DFT results

With LDA, we obtain for ordered Na$_{0.25}$K$_{0.75}$Br (Cmmm) a computed band gap of 4.23 eV.
In experiments on AgPt3 (Pm-3m), the volume is 14.83 Å³/atom (diffraction). Calculations on L12 AgPt$_{3}$ with HISS yield a volume of 15.4 A^3/atom.
Calculations on Ag2CuGaF6 (C2/m) with r2SCAN (remark: doubtful: two programs disagree under PBEsol) yield a conduction-band effective mass of 0.89 m_e.
With OFR2, we obtain for SrLi$_{2}$GeS$_{4}$ (I-42m) a heat of formation of -1.35 eV/atom.
With PBEsol, we obtain for AuNbTi (P-3m1) a bulk resistivity × MFP, basal plane of 16.73 10⁻¹⁶ Ω m², a ρλ product along [001] of 18.45 10⁻¹⁶ Ω m², a Poisson's ratio (Voigt–Reuss–Hill average) of 0.342, a longitudinal wave velocity of the polycrystalline aggregate of 4.763 km/s, a transverse elastic wave velocity in the polycrystal of 2.336 km/s and a Debye temperature from elastic wave velocities of 306.6 K.
Calculations on Pd$_{2}$PtAg (P4/mmm) (in the MgPtPd$_{2}$ lattice) with r2SCAN yield a direction-averaged Drude plasma frequency of 6.592 eV, an in-plane Drude plasma frequency of 6.326 eV, an unscreened plasma frequency along c of 7.095 eV, a product of resistivity and electron mean free path, averaged over directions of 6.764 10⁻¹⁶ Ω m², a bulk resistivity × MFP, basal plane of 7.292 10⁻¹⁶ Ω m² and a ρλ product along [001] of 5.909 10⁻¹⁶ Ω m².
Calculations on ScCsS$_{2}$ (R-3m) with PBEsol yield a bulk elastic modulus of 51 GPa.
Calculations on HgSnSrO$_{2}$Br$_{2}$ (Cm) with mTASK yield a conduction-band effective mass of 1.13 m_e.
Calculations on ordered Ba$_{0.5}$Sr$_{0.5}$HfO$_{3}$ (Imm2) with r2SCAN (remark: doubtful: two programs disagree under PBEsol) yield a hole conductivity effective mass (directional harmonic mean) of 2.278 m_e.
With HSE06, we obtain for Al$_{7}$P$_{2}$As$_{3}$Sb$_{2}$ (R3m) (+1.5% biaxial strain parallel to (10-10)) a volume of 24.4 A^3/atom.
As measured, PbO (P4/nmm) at ambient pressure has a volume of 19.83 Å³/atom (295 K, diffraction). Calculations on PbO (Pnma) (under an applied pressure of 2 GPa) with LDA yield a volume of 16.8 A^3/atom.
With PBEsol, we obtain for Nb$_{2}$W$_{4}$C$_{3}$Si$_{3}$ (P3m1) a lowest zone-center optical phonon frequency (negative if imaginary) of 59.53 cm-1, a phonon resistivity ρ$_{ph}$ perpendicular to c at room temperature of 68.27 μΩ-cm, a phonon resistivity ρ$_{ph}$ parallel to c at room temperature of 491.8 μΩ-cm, an electron-phonon coupling constant λ of 0.531 and an electron mean free path at room temperature of 2.474 nm.